When an Ag<sub>Hf</sub> center in rock-salt HfN (1/27 substitution) is calculated with HSE (remark: doubtful), the density of states within about 0.4 eV of the Fermi level is 0.216 states/eV per atom.
We ran HSE on the (101) surface of Nb3B2 (space group P4/mbm) (8.7 Å film) and found that its work function is 3.74 eV. In experiments on Nb3B2 (P4/mbm), the work function is 3.35 eV (extrapolated to 0 K from linear high-temperature dependence).
We ran HSE on the (0001) surface of C40 TiSi<sub>2</sub> (space group P6<sub>2</sub>22) (6.5 Å thick film) and found that its work function is 3.73 eV. In experiments on TiSi2 (Fddd), the work function is 3.95 eV.
We ran MACE-MPA-0 (machine-learned potential) on a Ca<sub>Tm</sub> center in cubic Laves phase TmIr<sub>2</sub> (1/8 substitution) and found that its substitution energy is 1.02 eV.
When a neutral Ga-on-In antisite in In2Ga6As3Sb5 (space group Fmm2) (32-atom cell, from the pure elements) is calculated with SevenNet-0 (machine-learned potential), the formation energy is -0.08 eV.
When a H<sub>i</sub><sup>0</sup> center in ScVCr<sub>2</sub>O<sub>6</sub> (space group R3) (40-atom cell, μ<sub>i</sub> = μ<sub>i</sub>(pure element)) is calculated with r²SCAN (remark: doubtful), the formation energy is 1.13 eV.
We ran GGA-PBEsol on Zn<sub>2</sub>AlInN<sub>2</sub>O<sub>2</sub> (space group Pc) and found that its volume is 12.3 Å³/atom.
We ran GGA-PBEsol on the (110) surface of Ti<sub>3</sub>NbFe<sub>2</sub> (space group P4/mmm) (8.3 Å thick film) and found that its work function is 4.36 eV.
When Ra<sub>2</sub>Sn (space group Fm-3m) is calculated with GGA-PBEsol, the Poisson's ratio (Hill average) is 0.275, the longitudinal speed of sound in a polycrystal is 2.231 km/s, the transverse speed of sound in a polycrystal is 1.243 km/s and the elastic Debye temperature is 111.3 K.
When a Cl<sub>O</sub> center in SrScPO (space group Pmc2<sub>1</sub>) (1/8 substitution) is calculated with HSE, the computed widest gap near the Fermi level is 1.730 eV and the computed gap between filled and empty levels is 0.000 eV.
We ran HSEsol on Ir<sub>3</sub>Ni<sub>4</sub> (space group I4/mmm) and found that its density of states within about 0.4 eV of the Fermi level is 0.763 states/eV per atom.
We ran SevenNet-l3i5 (machine-learned potential) on Co<sub>3</sub>CuNi<sub>4</sub> (space group P2/m) and found that its bulk modulus is 209 GPa.
When a V<sub>Ir</sub><sup>0</sup> center (site 1 of 3) in La<sub>2</sub>Ir<sub>4</sub>CuSi<sub>3</sub> (space group P-4m2) (supercell size: 30 atoms) is calculated with HSE, the density of states within about 0.4 eV of the Fermi level is 0.436 states/eV per atom.
We ran r²SCAN on an Ag<sub>Zn</sub> center (next to 4 Ca and 4 La) in CaLa<sub>2</sub>Zn<sub>3</sub> (space group P4/mmm) (1/12 substitution) and found that its density of states within about 0.4 eV of the Fermi level is 0.762 states/eV per atom.
When RaCaScSbO<sub>6</sub> (space group F-43m) is calculated with r2SCAN-L (remark: doubtful: the cell and its end members may not have kept one structure), the energy of mixing from Ra2ScSbO6 and Ca2ScSbO6 in the Fm-3m structure is 24.97 meV/atom.
When the (100) surface of Zr<sub>2</sub>Ni<sub>2</sub>Sn (space group P4<sub>2</sub>/mnm) (7.0 Å thick film) is calculated with GGA-PBEsol, the work function is 3.77 eV.
We ran GGA-PBEsol on DyTl (space group Pm-3m) and found that its volume is 26.8 Å³/atom. In the lab, it shows a volume of 26.22 Å³/atom (diffraction).
We ran r²SCAN on a V<sub>Mo</sub><sup>0</sup> center (site 3 of 4) in W<sub>2</sub>Mo<sub>7</sub>Pt<sub>3</sub> (space group Pm) (supercell size: 24 atoms) and found that its density of states within about 0.4 eV of the Fermi level is 0.816 states/eV per atom.
We ran r²SCAN on LaRuIn5 (space group P4/mmm) and found that its density of states within about 0.4 eV of the Fermi level is 0.410 states/eV per atom.
When the (11-20) surface of Y<sub>2</sub>SnC (space group R-3m) (5.4 Å thick film) is calculated with r²SCAN, the mean distance to the nearest neighbour is 2.540 Å, the distance between the film's outermost nuclei is 3.487 Å and the shortest distance between two atoms is 2.318 Å.
When a neutral Zn vacancy (site 2 of 3) in MgCdZn3O5 (space group Cm) (30-atom cell) is calculated with GGA-PBEsol, the net spin moment of the cell is 1.962 μB and the largest spin moment on one atom is 0.222 μB.
When the (010) surface of W<sub>2</sub>Si (space group Fddd) (6.3 Å thick film) is calculated with r²SCAN, the density of states within about 0.2 eV of the Fermi level is 0.714 states/eV per atom.
We ran mTASK on a two-dimensional (2D) nanosheet of ZrOTe (space group P4/nmm) (number of layers: 1) and found that its hole mass (harmonic mean over directions) is 0.310 m_e.
We ran r2SCAN+D4 on CaF2 (space group Fm-3m) and found that its computed smallest direct gap is 8.327 eV. In the lab, it shows a smallest direct gap of 12.1 eV (far-UV reflectance).
When the (11-20) surface of A-Gd<sub>2</sub>O<sub>3</sub> (5.6 Å thick film) is calculated with EV93, the electron affinity is 1.58 eV. Experimentally, Gd2O3 (Ia-3) has an electron affinity of 2.5 eV.
When Ag<sub>2</sub>GeTe<sub>3</sub> (space group Cc) is calculated with GGA-PBEsol, the computed gap between filled and empty levels is 0.079 eV.
When Ti<sub>5</sub>VIr<sub>6</sub> (space group Immm) is calculated with GGA-PBEsol, the density of states within about 0.4 eV of the Fermi level is 0.668 states/eV per atom.
We ran PET-MAD-S 1.6 (machine-learned potential) on a Sn<sub>As</sub> center in Zr<sub>5</sub>Pb<sub>3</sub>As (space group P6<sub>3</sub>/mcm) (1/4 substitution) and found that its substitution energy is 1.91 eV.
When a V<sub>Rb</sub><sup>0</sup> center in RbBC<sub>4</sub>N<sub>4</sub> (space group I4<sub>1</sub>/a) (40-atom cell, μ<sub>i</sub> = μ<sub>i</sub>(pure element)) is calculated with PET-OMat-S (machine-learned potential), the formation energy is 4.07 eV.
We ran GGA-PBEsol on Ta<sub>2</sub>W<sub>2</sub>O<sub>11</sub> (space group R-3m) (remark: doubtful) and found that its hole mass (harmonic mean over directions) is 2.564 m_e.
When the (010) surface of CdZn<sub>3</sub>S<sub>3</sub>Te (space group Cm) (4.0 Å thick film) is calculated with HSE, the computed band gap is 3.74 eV.
When the (010) surface of PbGe<sub>2</sub>F<sub>6</sub> (space group C2/m) (13.9 Å thick film) is calculated with r²SCAN, the surface energy is 0.05 J/m2.